double perovskite InOsCa2O6 by AM05 (remark: not the ground state) -> largest local magnetic moment (spin contribution) 1.837 μ_B
Au2Rh2Sr4CN [I4/mmm] by PBEsol -> formation enthalpy -0.51 eV per atom
famatinite-type Ga3InN4(100), 4.6 Å film by PBEsol -> computed VBM–CBM gap 0.54 eV [experimental value: Ga3InN4 (alloy, P63mc): band gap 2.55 eV (film, 105 nm, 295 K, optical transmission)]
HgCuAgGeTe4 [I-4], gallium-on-germanium substitution, 1 in 4 by optPBE-vdW -> ΔE_sub -0.63 eV
La3Pd2NiSn3 [P-62m], (10-10) surface, 6.6 Å film by PBEsol -> DOS within ~0.2 eV of E_F 0.842 states/eV per atom
MgYSn2 [I4/mmm], neutral Sn interstitial, 36-atom cell, from the pure elements by r2SCAN+rVV10 (remark: doubtful: it includes the strain energy of another functional's geometry) -> formation energy 1.59 eV
Al4Nb2La [I4/mmm], neutral lanthanum on the niobium site, 28-atom cell by PBEsol -> DOS within ~0.4 eV of E_F 0.645 states/eV per atom
ZnNi3 [Pm-3m] by PBEsol -> length of lattice vector a 3.523 Å, calculated density 9.173 g/cm³, average nearest-neighbor distance 2.491 Å, mean nearest-neighbour (NN) distance of zinc for a coordination number of 12 2.491 Å
AuPtW(101) [P4/nmm], 8.1 Å film by PBEsol -> work function 5.11 eV
Cs2K2CdP2 [R-3m] by PBEsol -> computed E_g^dir 1.002 eV
PtRh2(101) [I4/mmm], 10.5 Å film by HSE12 -> computed VBM–CBM gap 0.00 eV
Cu2ZnSiSe4 (copper zinc silicon selenide) [Pmn21], cadmium-on-zinc substitution, 12.5% Cd by r2SCANh -> computed widest band gap in the vicinity of the Fermi level 1.635 eV, computed E_LUMO − E_HOMO 1.635 eV [experimental value: undoped Cu2ZnSiSe4 (wurtz-stannite, Pmn21): band gap 2.2 eV (300 K, indirect)]
CuTa2O6 (copper(II) tantalate) [P-1], (001) surface plane, 11.9 Å film by rMS-RPBEl (remark: not the ground state; doubtful: it includes the strain energy of another functional's geometry) -> surface energy σ 0.91 J/m²
TaYN2 [Pnma], bismuth-on-yttrium substitution, 1 in 8 by PBEsol -> DOS within ~0.4 eV of E_F 0.261 states/eV per atom
SrGeTeO6(11-20) [P312], 7.6 Å film by HSE12s -> computed VBM–CBM gap 3.77 eV
YHOSe(100) [P21/m], 10.3 Å film by r2SCAN -> surface energy σ 0.54 J/m²